Br<sub>6</sub>Cs<sub>2</sub>Np in #225 | r2SCAN (remark: not the ground state; doubtful) | v<sub>L</sub> (polycrystal) 2.000 km/s | polycrystalline transverse sound velocity 1.103 km/s | Debye characteristic temperature from elastic data 108.2 K
HgPb<sub>3</sub>Se<sub>5</sub>Sn in #160 | OFR2 | hole eff. mass (directional harmonic avg.) 0.345 m_e
Y2RePt3Si4 in P-4m2 | r2SCAN | average volume per atom 17.1 Å³ per atom
AlCd<sub>2</sub>In<sub>3</sub>S<sub>8</sub> in #166 | BEEF-vdW | calculated minimum vertical band gap 1.612 eV
HfSSe<sub>2</sub>TaTe in #12, -0.8% (010) biaxial strain | rev-vdW-DF2 | average DOS within approximately ±0.4 eV of the Fermi level 0.407 states/eV per atom | E<sub>strain</sub> 0.889 meV atom⁻¹ | mean in-plane stress (negative in compression) -0.687 GPa
Ag<sub>2</sub>Cr<sub>2</sub>S<sub>6</sub>Sn in #12, C2/m ordered phase, 67% dissimilar pairs | PBEsol+DMFT | largest screened d-shell local moment in the paramagnetic phase 3.108 Bohr magnetons | largest instantaneous d-shell moment m<sub>inst</sub> 3.321 Bohr magnetons
K<sub>2</sub>Se<sub>4</sub>SnZn in #121 | PBEsol | Debye characteristic temperature from elastic data 197.6 K
GeO<sub>5</sub>PbTi in #15 | HSE06 | strong-absorption onset (α = 10 μm⁻¹) 3.816 eV | optical reflectivity at a wavelength of 589 nm 15.33 % | n(589 nm) 2.287 | extinction coefficient k at 589 nm 0.000 | n(193 nm) 2.303 | extinction coefficient k at 193 nm 0.991
BrCuITl in #156 | HSE06 | average volume per atom 37.1 Å³ per atom
Co<sub>6</sub>NbNi<sub>3</sub>Ti<sub>2</sub> in #160, +1% (11-20) biaxial strain | HSE06 | calculated band gap E<sub>g</sub> 0.00 eV
Hg<sub>6</sub>MgTe<sub>7</sub> in #160 | PET-MAD-S 1.6+D3(BJ) (machine-learned potential) | enthalpy of formation -0.31 eV per atom
CSe<sub>2</sub> in #205, at 0.5 GPa | GW (G0W0 from PBE) | calculated band gap E<sub>g</sub> 4.58 eV
cubic BaFeO3 in Pm-3m | PBEsol | average volume per atom 11.9 Å³ per atom [expt.: BaFeO3 (R3m): volume = 13.08 Å³/atom (293 K, diffraction)]
BiCaPSr<sub>2</sub> in #123 | PET-OMAD-S (machine-learned potential) | frequency of the lowest Γ-point optical mode (negative values denote imaginary frequencies) -35.02 1/cm
Cu<sub>2</sub>MgSi<sub>2</sub>Zn<sub>3</sub> in #156 | r2SCAN | average DOS within approximately ±0.2 eV of the Fermi level 0.259 states/eV per atom
Ir<sub>10</sub>TaTi in #47, +2% (001) biaxial strain | LAK | calculated band gap E<sub>g</sub> 0.00 eV
GaIn4AsBi4 in R3m | PET-OMat-S (machine-learned potential) | frequency of the lowest Γ-point optical mode (negative values denote imaginary frequencies) 12.57 1/cm
As<sub>4</sub>HgMgSi<sub>2</sub> in #40 | N12-SX (remark: doubtful: it includes the strain energy of another functional's geometry) | total energy with respect to the I-4-ordered phase 99.89 meV atom⁻¹
AsCoSc<sub>2</sub> in #38, -1.2% (010) biaxial strain | mBEEF | average DOS within approximately ±0.2 eV of the Fermi level 0.721 states/eV per atom | Fermi velocity averaged over the Fermi surface 2.292 10⁵ m/s
VRh2 in I4/mmm, on the lattice of CrRh2 | MACE-MPA-0 (machine-learned potential) | bulk modulus B 248 GPa
Co<sub>2</sub>Ni<sub>3</sub>Pt<sub>5</sub> in #12, +1.6% (001) biaxial strain | r2SCAN-L | net spin moment 0.80 Bohr magnetons per atom
GeMnTaV in #216 | MACE-MPA-0 (machine-learned potential) | enthalpy of formation 0.05 eV per atom
ordered TaSi<sub>0.5</sub>Ge<sub>1.5</sub> in #5 | AM05 | average DOS within approximately ±0.2 eV of the Fermi level 0.303 states/eV per atom
U3O8 in P-31m, +1.8% shear strain between [1-100] and [11-20] | PBEsol | highest spin moment of any atom 0.756 Bohr magnetons | E<sub>strain</sub> 0.992 meV atom⁻¹ | shear stress 1.330 GPa